Simulation summary

At the r2SCAN0 level, LiF (Fm-3m) shows a cell volume per atom of 7.8 Å³/atom. Experimentally, LiF (Fm-3m) has a volume of 8.17 Å³/atom (diffraction).
According to PBE+D3, MnB4 (P21/c) has a net magnetic moment μ of 0.00 μB/atom.
At the revPBE level, beta-silver molybdate shows a highest Γ-point phonon frequency including LO-TO splitting of 830 1/cm.
At the r2SCAN0 level, alpha-iron orthosilicate shows an E_f of -2.42 eV/atom. Experiment gives Fe2SiO4 (Pnma) a formation enthalpy of -1479.9 kJ/mol (fayalite, 298 K).